Crystal, Space group, Case, Method, Remark, Result, measured
MgCd2HgS4, P1, "P1 chemical order, 56% hetero-pairs", PBEsol, -, relative energy vs. Cm ordering -0.186 meV atom⁻¹, -
GeBiSb3Te7, P3m1, -1.5% biaxial strain in the (11-20) plane, HSE06@PBE, "doubtful: the step to a band edge, which was taken from another method's bands, may not hold here", calculated bandgap 0.18 eV, -
ThB12, Fm-3m, 5 GPa, r²SCAN, -, lowest q = 0 optical phonon frequency ν_opt (minus sign if imaginary) 257.4 cm-1, -
MnSnBi, Fmmm, -, MACE-MPA-0 (machine-learned potential), without LO-TO splitting, highest Γ-point phonon frequency 164 cm-1, -
NaSn2As2, R-3m, (0001) plane strained biaxially by +1%, PET-OMat-S (machine-learned potential), -, volume 27.3 Å³ per atom, unstrained NaSn2As2 (R-3m): volume = 25.55 Å³/atom (diffraction)
InGa3TeSe3, P3m1, (0001) plane strained biaxially by -1.6%, PBEsol+D3(BJ), -, calculated bandgap 0.65 eV, -
2H-WSSe, P63mc, -2% biaxial strain in the (0001) plane, PBE+D3(BJ), -, low-frequency dielectric constant 12.6, -
Mo2WN3, Cmc21, -, PBEsol, -, formation energy from the elements -0.53 eV/atom, -
rock-salt PbTe, Fm-3m, -, PBEsol, -, a-axis lattice constant 6.429 Å; calculated density 8.369 g/cc; average nearest-neighbor distance ⟨dNN⟩ 3.214 Å, "a = 6.45 Å (cubic NaCl type, 300 K), density = 8219 kg/m³ (cubic, 300 K)"
NaYBi6, P4/mmm, 1.5 GPa, PBE, -, density of states within about 0.2 eV of the Fermi energy 0.462 states/eV per atom, -
GaAlO3, Cm, -, PW91, -, calculated bandgap 3.22 eV, "GaAlO3 (alloy, R-3c): band gap = 6.45 eV (film, XPS energy-loss onset)"
SnGe3Si2N8, Pm, "[010], [001] shear strain component = +1.5%", PBE, -, me* 0.29 m₀, -